Computed values

When Al$_{2}$BInN$_{4}$ (Pm) (fixed GaAl$_{2}$BN$_{4}$ cell) is calculated with DFT-PBE, the calculated band gap is 2.54 eV.

When Cd$_{2}$MgTe$_{3}$ (P3m1) (+2.4% [11-20] uniaxial strain) is calculated with HSE06@PBE, the calculated band gap is 1.71 eV.

We ran HSE06@PBE on 2H-WSe2 (P63/mmc) (-1.5% biaxial strain in the (0001) plane) and found that its calculated band gap is 1.29 eV. When WSe2 (P63/mmc) is measured, the band gap is 1.2 eV (n-type).

When potassium palladium(II) chloride (P4/mmm) ((001) biaxial strain, ε = -0.75%) is calculated with rev-vdW-DF2, the calculated band gap is 1.14 eV. As measured, unstrained K2PdCl4 (P4/mmm) has an optical gap of 1.83 eV (single crystal, 8 K, optical absorption).

When TiSiO4 (Cmmm) (+3% biaxial strain in the (001) plane) is calculated with DFT-PBE, the calculated band gap is 1.20 eV.

When Sc2GaAl2Sb5 (Cm) is calculated with DFT (LDA), the calculated band gap is 0.73 eV.

We ran r2SCAN+SOC on TaWMoN3 (P-6m2) and found that its calculated band gap is 0.00 eV.

When K2TaNbO6 (Amm2) (+1.5% biaxial strain in the (001) plane) is calculated with GLLB-SC, the calculated band gap is 3.88 eV. As measured, unstrained KTa0.5Nb0.5O3 (alloy) has a band gap of 3.6 eV.

When MoS$_{5}$SeW$_{2}$ (Cm) (+2% [010] uniaxial strain) is calculated with DFT-PBE, the calculated band gap is 0.87 eV.

We ran PBE+D3(BJ) on Se$_{2}$Te$_{2}$VW (P3m1) (fixed NbWSe$_{2}$Te$_{2}$ cell) and found that its calculated band gap is 0.00 eV.

We ran DFT-r2SCAN on AlCu$_{2}$GaO$_{4}$ (C2/m) and found that its calculated band gap is 1.79 eV. As measured, CuAl0.5Ga0.5O2 (alloy, R-3m) has a band gap of 2.84 eV (optical absorption).

When AlInN2 (P-4m2) (on the lattice of ScInN2) is calculated with PBE0, the calculated band gap is 1.96 eV. Measurements on Al0.5In0.5N (alloy, wurtzite, P63mc) find an optical gap of 2.56 eV (film, sputtered on sapphire, degenerate n-type 10^20-10^21 cm-3, Burstein-Moss shifted).

When O$_{6}$Pb$_{2}$SnTi (P4mm) is calculated with B3LYP, the calculated band gap is 3.65 eV.

We ran AM05 on KLaO$_{6}$Ru$_{2}$ (P4/mmm) and found that its calculated band gap is 0.00 eV.

We ran TASK on Al$_{2}$Cu$_{2}$Se$_{3}$Te (C2) and found that its calculated band gap is 1.93 eV.

When BiKO$_{6}$SrTi (F-43m) (fixed KSrZrBiO$_{6}$ cell) is calculated with vdW-DF, the calculated band gap is 0.00 eV.

We ran RPBE on ordered Ge$_{0.25}$Si$_{0.75}$ (Cm) (+2% [001] uniaxial strain) and found that its calculated band gap is 0.42 eV.

When Cd$_{2}$HgMgTe$_{4}$ (Pm) (sheared by +2.25% between the [010] and [100] axes) is calculated with HSE06@PBE, the calculated band gap is 1.36 eV.

We ran DFT (LDA) on a sheet of WSSe and found that its calculated band gap is 1.82 eV.

We ran DFT-PBEsol on ordered Cd$_{0.5}$Zn$_{0.5}$Se (P3m1) and found that its calculated band gap is 0.64 eV. When Cd0.5Zn0.5Se (alloy, F-43m) is measured, the band gap is 2.1 eV (experimental value quoted from Adachi's 2009 compilation).

We ran DFT-HSE06 on LiAg3O2 (Pn-3m) (on the lattice of Na3LiO2) and found that its calculated band gap is 0.00 eV.

When ordered AlP$_{0.75}$As$_{0.25}$ (Amm2) is calculated with DFT-PBE, the calculated band gap is 1.30 eV.

We ran DFT-PBEsol on LaAlTe3 (I-4m2) and found that its calculated band gap is 0.00 eV.

When N$_{11}$Sc$_{3}$Si$_{6}$ (P4bm) (fixed Y$_{3}$Si$_{6}$N$_{11}$ cell) is calculated with PBE+rVV10L, the calculated band gap is 2.40 eV.